Simulation summary

| Formula | Space group | Case | Method | Remark | Result | experiment |
|---|---|---|---|---|---|---|
| GaAs | P63mc | on the lattice of InAs | PBEsol | doubtful | shear modulus (Hill average) 29.40 GPa; Young's modulus (Hill average) 61.76 GPa; elastic constant C11 64.03 GPa; elastic constant C12 5.89 GPa; elastic constant C13 -1.49 GPa; elastic constant C33 72.15 GPa | unstrained GaAs (F-43m): shear modulus 46.6 GPa, Young's modulus 119 GPa (single crystal) |
| ZrSiO4 | Cmmm | - | PBEsol | - | shear modulus (Hill average) 126.9 GPa; Young's modulus (Hill average) 325.2 GPa; Poisson's ratio (Hill average) 0.281; longitudinal speed of sound in a polycrystal 9.199 km/s; transverse speed of sound in a polycrystal 5.075 km/s | ZrSiO4 (I41/amd): shear modulus 109.3 GPa (single crystal, 295 K, Voigt-Reuss-Hill average of measured adiabatic elastic constants); ZrSiO4 (phase not stated): Poisson's ratio 0.25 (298 K); ZrSiO4 (zircon, I41/amd): Young's modulus 226 GPa (ceramic, sintered product), transverse speed of sound 4.828 km/s (single crystal, 298 K, Hill average from single-crystal elastic constants, ultrasonic pulse); ZrSiO4 (zircon, metamict): longitudinal speed of sound 8.308 km/s (single crystal, 298 K, metamict (radiation-damaged), Hill average from single-crystal elastic constants, ultrasonic pulse) |